Hf3Co2V2Si5 in Pmm2 was studied in DFT (r2SCAN), where its net magnetic moment μ equals 0.39 μB per atom.

Within HSE06+D3(BJ), SnSSe in Pccm (remark: doubtful: it includes the strain energy of another functional's geometry) is found to have an energy difference ΔE with respect to the Ima2 arrangement having 71% dissimilar-atom pairs of 0.017 meV atom⁻¹.

Pt3PdFe4 in P4mm was studied in hybrid DFT (HSE06), where its density of electronic states g(E) within roughly 0.2 eV on either side of the Fermi level equals 0.395 states/eV per atom, its near-EF spin polarization equals -45.80 % and its largest single-site spin moment (m_max) equals 3.481 μ_B.

Within AM05+SOC, Mo3VSe8 in P-6m2 is found to have a net magnetic moment μ of 0.07 μB per atom.

Fe3CoPd2Ni6 in P4mm was studied in DFT (PBEsol), where its net magnetic moment μ equals 1.23 μB per atom.

Ir3Te4 in R-3m (biaxial ε∥ = +0.8%, (11-20) plane) was studied in DFT (PBEsol), where its theoretical band-gap energy equals 0.00 eV.

Within HSE06+BSE, Cs2RbBiF6 in Fm-3m is found to have a binding energy Eb of the lowest-energy direct exciton of 1.795 eV, a first bright exciton energy EX of 4.429 eV and an index of refraction at 589 nm (excitons included) of 1.637.

Y2S2Te in P-3m1 was studied in DFT (PBEsol), where its lowest Γ-point phonon frequency excluding acoustic modes (imaginary reported as negative) equals 89.94 cm^-1, its ⟨ε∞⟩ equals 8.268 and its n∞ (orientational average) equals 2.876.

Within DFT-LDA, Pd3Ni3GeSi5 in P4mm (-3.6% uniaxial strain along [110]) is found to have a density of electronic states g(E) within roughly 0.4 eV on either side of the Fermi level of 0.307 states/eV per atom.

CH4N2O in Pnma was studied in DD-RSH-CAM, where its theoretical smallest direct gap equals 9.445 eV.

Hf3Ge2 in P4/mbm (-3.6% biaxial strain in (001), no Poisson relaxation) was studied in DFT (PBEsol), where its density of electronic states g(E) within roughly 0.2 eV on either side of the Fermi level equals 0.658 states/eV per atom, its elastic strain energy equals 56.98 meV atom⁻¹ and its mean biaxial stress (tension positive) equals -14.87 GPa.

Cd2HfTiO6 in R3 (under uniaxial strain of +3% in the [0001] direction, other dimensions fixed) was studied in hybrid DFT (HSE06), where its theoretical band-gap energy equals 4.42 eV.

MoPd in R-3m was studied in hybrid DFT (HSE06), where its theoretical band-gap energy equals 0.00 eV.

Within DFT (PBEsol), Sc3InO in Pm-3m is found to have a density of electronic states g(E) within roughly 0.2 eV on either side of the Fermi level of 0.633 states/eV per atom, a Hill shear modulus of 69.84 GPa, a modulus of elasticity (Hill average) of 172.4 GPa, a C11 of 197.3 GPa, a C12 of 63.59 GPa and a C44 of 71.90 GPa.

In the lab, Ni (Fm-3m) shows a volume of 10.94 Å³/atom (diffraction). Ni in Pm-3n was studied in hybrid DFT (HSE06) (remark: doubtful), where its atomic volume equals 11.5 Å3/atom.

Sc6TeO12 in R-3 (at 4 GPa) was studied in DFT (PBEsol), where its strong optical absorption onset E_onset at 10 μm⁻¹ equals 4.690 eV, its reflectance at 589 nm equals 15.35 %, its n at 589 nm equals 2.288, its imaginary refractive index (589 nm) equals 0.000, its n at 193 nm equals 2.670 and its imaginary refractive index (193 nm) equals 1.238.